Calculated properties

- cubic silicon in Ia-3, -1.5% isotropic strain within the (001) plane: PET-MAD-S 1.6 (machine-learned potential) (remark: without LO-TO splitting) top optical phonon 474 cm⁻¹ [observed: unstrained Si (diamond cubic, Fd-3m): highest zone-centre phonon = 520 cm⁻¹ (single crystal, micro-Raman)]
- trigonal intermetallic Pd5CuSn6 in P-3m1, constrained to the Au5CuSn6 lattice: r²SCAN density of states within about 0.4 eV of the Fermi level 0.478 states/eV per atom
- trigonal gallium aluminum antimonide Ga3AlSb4 in P3m1: HSE06@PBE computed smallest direct gap 0.674 eV
- hcp ruthenium in P63/mmc: PBEsol density of states within about 0.2 eV of the Fermi level 0.789 states/eV per atom, mean Fermi velocity 6.606 10⁵ m/s
- monoclinic molybdenum niobium oxide MoNb3O8 in Cm, 6 GPa: MACE-MPA-0 (machine-learned potential) volume 13.7 Å³ per atom
- rhombohedral tin silicide SnSi3 in R3m, ε_[0001] = +3%, uniaxial: GFN1-xTB (tight binding) lowest optical phonon at the zone centre (negative if imaginary) 64.27 cm⁻¹
- GaAlN2 in P3m1: PBE density 4.617 g/cm³, mean distance to the nearest neighbour 1.925 Å, lattice constant a 3.174 Å, lattice constant c 15.43 Å, mean distance from the Ga site to its 4 nearest neighbours 1.958 Å
- monoclinic zirconium tin platinum sulfide Zr2SnPtS8 in C2/c: PET-OMat-S (machine-learned potential) shear modulus (Hill average) 20.43 GPa, Young's modulus (Hill average) 51.36 GPa, highest zone-centre vibration of the computed cell 324.3 cm⁻¹, energy relative to the C2/m order with 67% unlike pairs -3.962 meV/atom